Within HISS, Mn2CrGeS6 (R3) (uniaxial strain ∥ [0001]: +1.5%) is found to have a calculated energy gap of 0.00 eV.
Within MACE-MPA-0 (machine-learned potential), MgCdZn5O7 (R3m) is found to have an atomic volume of 13.0 Å³ per atom.
As measured, Gd2Cu2In (P4/mbm) has a = 7.523, c = 3.81 Å (polycrystal, powder X-ray diffraction). Within DFT-PBEsol, Gd2Cu2In (P4/mbm) is found to have an a-axis length of 7.438 Å, a unit cell dimension c of 3.761 Å, a crystallographic density Dx of 8.881 g/cm³ and a nearest-neighbor distance averaged over all atoms of 2.748 Å.
Ni2SiO4 (Fd-3m) (external pressure of 5 GPa) was studied in HLE17, where its net magnetic moment μ equals 0.57 μ_B/atom.